First-principles data

crystal; symmetry; system; theory; result; expt.
tetragonal PbTiO3; P4mm; -2% biaxial strain in the (001) plane; DFT-PBEsol; "lattice constant a 3.784 Å; density 7.715 g/cm³; mean distance to the nearest neighbour 1.976 Å; longest distance from O to its first shell of neighbours 1.954 Å; strain normal to the (001) plane 6.917 %"; "unstrained PbTiO3 (tetragonal perovskite, P4mm): density = 7.97 g/cm³; unstrained PbTiO3 (P4mm): a = 3.901, c = 4.15 Å (300 K, synchrotron powder XRD)"
pyrite FeS2; Pa-3; -; DFT-PBEsol; "lattice constant a 5.328 Å; density 5.268 g/cm³; mean distance to the nearest neighbour 2.191 Å"; a = 5.42 Å (C2 (pyrite type), diffraction), density = 5 g/cm³ (298 K)
hcp zinc metal; P6₃/mmc, #194; +4.5% (112̄0) biaxial strain; DFT-PBEsol; "lattice constant a 2.672 Å; density 7.076 g/cm³; mean distance to the nearest neighbour 2.556 Å; shortest distance from Zn to its first shell of neighbours 2.556 Å"; "unstrained Zn (hcp, P63/mmc): a = 2.66, c = 4.937 Å; unstrained Zn (hexagonal close-packed, P63/mmc): density = 7.14 g/cm³"
cubic SrF2; Fm-3m; -; DFT-PBEsol; "lattice constant a 5.768 Å; density 4.349 g/cm³; mean distance to the nearest neighbour 2.497 Å"; a = 5.8 Å (300 K), density = 4.24 g/cm³ (theoretical full density)
NaCl-type potassium iodide; -; -; DFT-PBEsol; "lattice constant a 7.015 Å; density 3.195 g/cm³; mean distance to the nearest neighbour 3.507 Å; mean distance from K to its 6 nearest neighbours 3.507 Å"; a = 7.07 Å (298 K), density = 3.13 g/cm³ (B1)
bcc vanadium metal; -; under 12 GPa; DFT-PBEsol; "lattice constant a 2.905 Å; density 6.900 g/cm³; mean distance to the nearest neighbour 2.516 Å; shortest distance from V to its first shell of neighbours 2.516 Å; longest distance from V to its first shell of neighbours 2.516 Å; change in volume -5.386 %"; "V (bcc, Im-3m) at ambient pressure: a = 3.028 Å (calcium-reduced metal); V (cubic, Im-3m) at ambient pressure: density = 6.11 g/cm³ (298 K)"
Pb2CdS2Se; P-3m1; -; DFT-PBEsol; "lattice constant a 4.104 Å; lattice constant c 10.04 Å; density 7.591 g/cm³; mean distance to the nearest neighbour 2.864 Å"; -
Ga2AlNAs2; I-4m2; -; DFT-PBEsol; "lattice constant a 3.744 Å; lattice constant c 15.76 Å; density 4.966 g/cm³; mean distance to the nearest neighbour 2.247 Å; shortest distance from Al to its first shell of neighbours 2.399 Å; longest distance from Al to its first shell of neighbours 2.399 Å"; -
vacancy-ordered double perovskite cesium hexabromotellurate(IV); -; -; DFT (r2SCAN); "lattice constant a 11.06 Å; density 4.285 g/cm³; mean distance to the nearest neighbour 2.986 Å"; a = 10.869 Å (powder, synchrotron X-ray diffraction)
rhombohedral Be1 S2 Zn1; R3m, #160; uniaxial [0001] strain of +1.5%; DFT-PBEsol; "lattice constant a 3.595 Å; lattice constant c 18.03 Å; density 3.418 g/cm³; mean distance to the nearest neighbour 2.162 Å; shortest distance from Be to its first shell of neighbours 2.096 Å; longest distance from Be to its first shell of neighbours 2.178 Å"; -
Li2CuSn; F-43m; -; DFT-PBEsol; "lattice constant a 6.215 Å; density 5.426 g/cm³; mean distance to the nearest neighbour 2.691 Å"; a = 6.282 Å (diffraction)
antiperovskite potassium auride oxide; -; under 4.5 GPa; DFT (r2SCAN); "lattice constant a 4.980 Å; density 4.442 g/cm³; mean distance to the nearest neighbour 2.696 Å; shortest distance from K to its first shell of neighbours 2.490 Å; longest distance from K to its first shell of neighbours 2.490 Å; change in volume -13.62 %"; K3AuO (Pm-3m) at ambient pressure: a = 5.24 Å (diffraction)
cubic rhenium(VI) oxide; -; -; DFT-PBEsol; "lattice constant a 3.747 Å; density 7.394 g/cm³; mean distance to the nearest neighbour 1.873 Å; shortest distance from Re to its first shell of neighbours 1.873 Å; longest distance from Re to its first shell of neighbours 1.873 Å"; a = 3.734 Å (simple cubic), density = 7.38 g/cm³ (D0_9)
rock-salt BaSe; Fm-3m; -1% uniaxial strain along [111]; DFT-PBEsol; "lattice constant a 6.558 Å; density 5.094 g/cm³; mean distance to the nearest neighbour 3.279 Å; shortest distance from Ba to its first shell of neighbours 3.279 Å; longest distance from Ba to its first shell of neighbours 3.279 Å; mean transverse strain 0.332 %"; "unstrained BaSe (B1, Fm-3m): density = 5.02 g/cm³; unstrained BaSe (Fm-3m): a = 6.6 Å"
tetragonal Al1 B2 N2 P1; I4̄m2, #119; -; DFT (r2SCAN); "lattice constant a 2.980 Å; lattice constant c 12.63 Å; density 3.184 g/cm³; mean distance to the nearest neighbour 1.774 Å"; -
rhombohedral dibarium nitride; R3̄m, #166; +3% (0001) biaxial strain; DFT-PBEsol; "lattice constant a 4.046 Å; lattice constant c 22.23 Å; density 4.564 g/cm³; mean distance to the nearest neighbour 2.749 Å; shortest distance from Ba to its first shell of neighbours 2.749 Å; longest distance from Ba to its first shell of neighbours 2.749 Å"; unstrained Ba2N (R-3m): a = 4.029, c = 22.425 Å (293 K)
AlB2-type ScB2; P6/mmm; at 20 GPa; DFT-PBEsol; "lattice constant a 3.049 Å; lattice constant c 3.372 Å; density 4.072 g/cm³; mean distance to the nearest neighbour 1.986 Å; shortest distance from B to its first shell of neighbours 1.760 Å; longest distance from B to its first shell of neighbours 1.760 Å"; "ScB2 (AlB2 type, P6/mmm) at ambient pressure: density = 3.665 g/cm³ (calculated from lattice constants, X-ray); ScB2 (hexagonal, P6/mmm) at ambient pressure: a = 3.146, c = 3.518 Å"
trigonal Al1 Ga2 N3; P3m1, #156; -; DFT-PBEsol; "lattice constant a 3.152 Å; lattice constant c 7.719 Å; density 5.212 g/cm³; mean distance to the nearest neighbour 1.918 Å; shortest distance from Al to its first shell of neighbours 1.889 Å; longest distance from Al to its first shell of neighbours 1.914 Å"; -
hexagonal zinc telluride; P6₃mc, #186; -; DFT-PBEsol; "lattice constant a 4.280 Å; lattice constant c 7.047 Å; density 5.732 g/cm³; mean distance to the nearest neighbour 2.627 Å; shortest distance from Zn to its first shell of neighbours 2.627 Å; longest distance from Zn to its first shell of neighbours 2.632 Å"; "a = 4.31, c = 7.09 Å (wurtzite, 298 K); ZnTe (zincblende, F-43m): density = 5.72 g/cm³ (300 K)"
cristobalite-type boron orthophosphate; -; +1% (001) biaxial strain; DFT (r2SCAN); "lattice constant a 4.398 Å; lattice constant c 6.624 Å; density 2.742 g/cm³; mean distance to the nearest neighbour 1.475 Å; shortest distance from O to its first shell of neighbours 1.464 Å; strain normal to the (001) plane -0.556 %"; "unstrained BPO4 (I-4): density = 2.81 g/cm³; unstrained BPO4 (tetragonal, ordered low-cristobalite superstructure, I-4): a = 4.34, c = 6.65 Å (293 K, powder X-ray diffraction with LaB6 standard)"
rock-salt lead monoselenide; -; under 6 GPa; DFT-PBEsol; "lattice constant a 5.916 Å; density 9.179 g/cm³; mean distance to the nearest neighbour 2.958 Å; shortest distance from Se to its first shell of neighbours 2.958 Å; longest distance from Se to its first shell of neighbours 2.958 Å; change in volume -8.930 %"; "PbSe (NaCl type, Fm-3m) at ambient pressure: density = 8.273 g/cm³ (X-ray density from lattice constant); PbSe (halite, Fm-3m) at ambient pressure: a = 6.124 Å (298 K)"
A15 trimolybdenum silicide; -; -; DFT-PBEsol; "lattice constant a 4.862 Å; density 9.131 g/cm³; mean distance to the nearest neighbour 2.503 Å"; a = 4.888 Å (A15), density = 8.97 g/cm³ (A15, X-ray)
tetragonal diplatinum silicide; -; under 7.5 GPa; DFT (r2SCAN); "lattice constant a 3.915 Å; lattice constant c 5.873 Å; density 15.43 g/cm³; mean distance to the nearest neighbour 2.447 Å; shortest distance from Si to its first shell of neighbours 2.447 Å; longest distance from Si to its first shell of neighbours 2.447 Å"; "Pt2Si (tetragonal, I4/mmm) at ambient pressure: a = 3.933, c = 5.91 Å; Pt2Si (α, ZrH2 type, I4/mmm) at ambient pressure: density = 15.196 g/cm³ (at 34 at.% Si, X-ray density)"
zinc-blende SiGe; -; -; DFT-PBEsol; "lattice constant a 5.557 Å; density 3.898 g/cm³; mean distance to the nearest neighbour 2.406 Å; shortest distance from Si to its first shell of neighbours 2.406 Å; longest distance from Si to its first shell of neighbours 2.406 Å"; -